Calculated properties

Compound & Symmetry & Case & lab value & Functional & Remark & Result \\
\hline
In4P2AsSb & P3m1, trigonal & - & - & PET-OMat-S (machine-learned potential) & - & formation energy -0.16 eV per atom \\
WRu2Cu & Pmmm, orthorhombic & - & - & r2SCAN+D3(BJ)-ATM & - & volume 13.6 Å³ per atom \\
CaFeCoP2 & I-4m2, tetragonal & - & - & HSE12s & - & volume 13.4 Å³ per atom \\
Ga5AlN4P2 & P3m1 & - & - & PET-MAD-S 1.6 (machine-learned potential) & - & formation energy -0.49 eV per atom \\
TiNi2Al3 & P4/mmm, tetragonal & - & - & MS-PBEl & - & formation energy -0.61 eV per atom \\
SrPt2Cu3 & P6/mmm, hexagonal & - & - & PBEsol & - & bulk modulus 129 GPa \\
CsCuSe & Cmcm, orthorhombic & +1.2% uniaxial deformation along [100] & - & LDA & - & lowest optical phonon at the zone centre (negative if imaginary) 20.86 cm⁻¹ \\
MgY2Te4 & R-3m & - & - & LDA & - & elastic constant C33 59.40 GPa; elastic constant C44 17.23 GPa; Poisson's ratio (Hill average) 0.253 \\
MgTe & P42/mnm, tetragonal & - & - & PET-OMat-S (machine-learned potential) & without LO-TO splitting & highest zone-center phonon 268 cm⁻¹ \\
Ga3NAs2 & I-4m2, tetragonal & ε_biax = +1% in the (001) plane & - & r2SCAN0 & - & calculated smallest direct gap 1.163 eV \\
Mo2C & P-31m & - & - & PET-OMAD-S (machine-learned potential) & without LO-TO splitting & highest zone-center phonon 683 cm⁻¹ \\
Ti3In5 & Pmmm & - & - & PBEsol & - & elastic Debye temperature 317.8 K \\
Ca2MgS3 & Immm, orthorhombic & - & - & HSE06 & - & calculated smallest direct gap 4.268 eV \\
Pt8Cu2ZnHg & I4/mmm, tetragonal & - & - & MACE-MPA-0 (machine-learned potential) & - & elastic constant C44 67.17 GPa; Poisson's ratio (Hill average) 0.361; longitudinal speed of sound in a polycrystal 3.938 km/s; transverse speed of sound in a polycrystal 1.837 km/s; elastic Debye temperature 248.4 K \\
1T-HfS2 & - & - & - & r2SCAN+D3(BJ) & - & mean lattice thermal conductivity at 300 K 13.92 W/(m K); lattice thermal conductivity across the c axis at 300 K 19.39 W/(m K); mean lattice thermal conductivity at 300 K with a single isotope of each element 14.03 W/(m K) \\
Ga4AlAs4N & P1 & - & - & HSE06 & - & electron effective mass 0.09 electron masses \\
Zr8FeNi3 & P422 & - & - & WC & - & density of states within about 0.4 eV of the Fermi level 1.218 states/eV per atom \\
Al2B3N5 & I-4m2 & - & - & AM05 & - & calculated band gap 2.39 eV \\
MoCo2 & Cmcm & at 20 GPa & - & LDA & - & density of states within about 0.2 eV of the Fermi level 1.047 states/eV per atom \\
BiTeO & I4/mmm & - & - & BEEF-vdW & - & formation energy -0.70 eV per atom \\
ZnGeN2 & I-42d, tetragonal & ε_biax = -0.5% in the (001) plane & unstrained ZnGeN2 (Pna21): band gap 3.42 eV (powder) & WC & - & calculated smallest direct gap 1.647 eV \\
CsLiPtF6 & P312, trigonal & lattice fixed to that of RbLiPtF6 & - & r2SCAN & - & lowest optical phonon at the zone centre (negative if imaginary) 50.33 cm⁻¹; mean electronic relative permittivity 2.299; long-wavelength refractive index (mean over directions) 1.516; birefringence (extraordinary less ordinary index) -0.018 \\
BaCu2Se2 & P-3m1 & on the lattice of SrCu2Se2 & - & SevenNet-0 (machine-learned potential) & - & lowest optical phonon at the zone centre (negative if imaginary) 39.63 cm⁻¹ \\
ZnBiAsSe & R3m & - & - & MVS & - & electron effective mass 0.44 electron masses \\